Simulation summary

At the MACE-MPA-0+D3(BJ) (machine-learned potential) level, cubic FeVSb shows a formation energy per atom of -0.16 eV atom⁻¹.
According to DFT-LDA, CdZnO2 in P4mm has a formation energy per atom of -1.14 eV atom⁻¹.
At the DFT (PBEsol) level, L12 Pd3La in #221 shows a formation energy per atom of -0.79 eV atom⁻¹.
At the DFT (PBE) level, C2Si3O10 in #5 shows a formation energy per atom of -2.01 eV atom⁻¹.
According to DFT (PBE), B2 RuGa in Pm-3m has a formation energy per atom of -0.27 eV atom⁻¹. Experiment gives it a formation enthalpy of -70.8 kJ/mol (powder, high-temperature direct synthesis calorimetry).
At the PW91 level, V2TiZrO8 in #44 (remark: doubtful: it includes the strain energy of another functional's geometry) shows a formation energy per atom of -2.80 eV atom⁻¹.
At the DFT (PBE) level, SnGeSe2 in #123 shows a formation energy per atom of -0.29 eV atom⁻¹.
According to optB86b-vdW, AlGa3As4 in #7 (remark: doubtful: it includes the strain energy of another functional's geometry) has a formation energy per atom of -0.35 eV atom⁻¹.
According to r2SCAN meta-GGA, MoTiGe2Si2 in #22 has a formation energy per atom of -0.32 eV atom⁻¹.
According to r2SCAN+rVV10, Zn2Ge3Sn3O8 in #99 (remark: doubtful: it includes the strain energy of another functional's geometry) has a formation energy per atom of -1.24 eV atom⁻¹.
According to rSCAN, Rh3W in #194 has a formation energy per atom of -0.27 eV atom⁻¹.
According to DFT (PBEsol), Cu2InGaTe4 in I-4 has a formation energy per atom of -0.21 eV atom⁻¹.